[r2SCAN+rVV10] monoclinic BiGeO4 [P2/c]: magnetic moment per atom = 0.00 μB per atom
[DFT (r2SCAN)] trigonal As2O7Si2 [P3]: volumetric mass density = 3.01 g cm⁻³, energy relative to the most stable decomposition products = 63 meV atom⁻¹, crystal binding energy relative to isolated atoms = 5.34 eV per atom
[r2SCAN+rVV10] hexagonal NaPSn [P63mc], temperature: 300: maximum directional lattice thermal conductivity at 300 K from the Boltzmann transport equation with r2SCAN = 5.04 W/(m·K), directionally averaged lattice thermal conductivity κ_l at 300 K for a monoisotopic composition (Peierls–Boltzmann equation, r2SCAN) = 4.07 W/(m·K), r2SCAN BTE 4ph share of heat-carrying phonon scattering at T = 300 K = 15.0 %, mean free path above which phonons carry half of the heat at 300 K (Boltzmann transport, r²SCAN) = 23.6 nm, κ_L along a at 300 K (BTE, r2SCAN) = 5.04 W/(m·K), lattice thermal conductivity along the b axis at 300 K (BTE, r2SCAN) = 5.04 W/(m·K)
[HSE06+D3] rhombohedral gallium(II) sulfide [R-3m]: volume per atom = 20.9 Å3/atom; vs experimental value: GaS (P63/mmc): volume 21.57 Å³/atom (diffraction)
[DFT (r2SCAN)] monoclinic AlAs4CuSi2 [Pc], (001) surface (remark: may be polar): specific surface energy = 0.76 J/m²
[DFT (r2SCAN)] tetragonal Ga4Ir3Zn [P-4n2], (112) surface: work function φ = 4.67 eV
[r2SCAN+rVV10] orthorhombic Ir2Ni2Rh [Cmcm]: shear modulus G = 153 GPa, Young's modulus E = 395 GPa
[DFT (r2SCAN)] monoclinic La2N3NbO3Ti [Pm], (001) surface: specific surface energy = 1.27 J/m²
[DFT (r2SCAN)] orthorhombic BNV3 [Cmcm]: volume per atom = 9.9 Å3/atom
[r2SCAN+D4] rhombohedral GaGeSe [R-3m]: volume per atom = 24.0 Å3/atom
[DFT (r2SCAN)] monoclinic gallium vanadate [Cc]: volume per atom = 16.0 Å3/atom
[DFT (r2SCAN)] tetragonal BaPd2Sb2 [P4/nmm], (101) surface: work function φ = 2.93 eV
[DFT (r2SCAN)] orthorhombic Fe5Ni3 [Cmmm]: max. atomic moment = 3.01 Bohr magnetons, saturation magnetisation μ_0M_s = 2.10 T, modulus of the electron spin polarization P(E_F) = 58 %, energy of the lowest non-ferromagnetic order relative to the ferromagnetic state = 139 meV per magnetic atom; vs experimental value: Fe0.625Ni0.375 (alloy): saturation moment per atom 1.914 μB (2 K, mean moment, mainly fcc)
[DFT (r2SCAN)] monoclinic Al2MgP4Si [Pc]: ε(0) = 9.8
[r2SCAN+rVV10] rhombohedral AgSb3 [R-3m], (10-17) surface (remark: perhaps lowered by a distortion): specific surface energy = 0.56 J/m²
[BSE on r2SCAN] orthorhombic Al3F12MgNO [Pmm2]: O K-edge linear dichroism = 14.29 Mb, BSE core-exciton binding energy of the first O K-edge peak = 7.2 eV
[r2SCAN+U] monoclinic Ba8Fe7GaO28Si4 [P2] (remark: the magnetic order is undecided): magnetic moment per atom = 0.10 μB per atom
[DFT (r2SCAN)] hexagonal CCdTa2 [P63/mmc]: volumetric mass density = 13.06 g cm⁻³, energy relative to the most stable decomposition products = 133 meV atom⁻¹, crystal binding energy relative to isolated atoms = 6.54 eV per atom, total DOS at the Fermi energy = 0.25 per eV per atom
[DFT (r2SCAN)] ZrRuRhAl [F-43m]: bulk modulus B_0 = 205 GPa
[DFT (r2SCAN)] RbCu2SbSe4 [P3121]: volumetric mass density = 5.02 g cm⁻³, energy relative to the most stable decomposition products = 62 meV atom⁻¹, crystal binding energy relative to isolated atoms = 3.10 eV per atom
[DFT (r2SCAN)] Li4MgZr15N20 [I4/m]: heat of formation = -1.77 eV per atom
[Boltzmann equation in r2SCAN+rVV10] wurtzite InN [P63mc], temperature: 300, grain: 20 (remark: without scattering by electrons): directionally averaged lattice thermal conductivity κ_L at 300 K from the r2SCAN phonon BTE = 117.85 W/(m·K), smallest principal value of the lattice thermal conductivity tensor at 300 K from the Boltzmann transport equation with r²SCAN = 113.45 W/(m·K), max-to-min anisotropy ratio of the phonon thermal conductivity at 300 K from r²SCAN BTE calculations = 1.12, r²SCAN+rVV10 κ_l,avg at T = 300 K and grain size d = 20 nm = 13.29 W/(m·K); vs experimental value: thermal conductivity 120 W/(m K) (295 K)
[DFT (r2SCAN)] AgGa2AsS2 [Pnnm]: heat of formation = -0.54 eV per atom
[DFT (r2SCAN)] monoclinic Mn4O8Rb [Cm]: bulk modulus B_0 = 145 GPa